O2 Si1 in #182 / MACE-MPA-0 (machine-learned potential) / volume: 16 Å³/atom [experimental value: O2 Si1 (P3121): volume 12.62 Å³/atom (diffraction)]
Bi1 I6 Sb1, sheet, uniaxial Δa/a_0 = +2% at fixed transverse dimensions, with a the shortest lattice vector / DFT-PBE (remark: doubtful) / hole mass (harmonic mean over directions): 3.135 m_e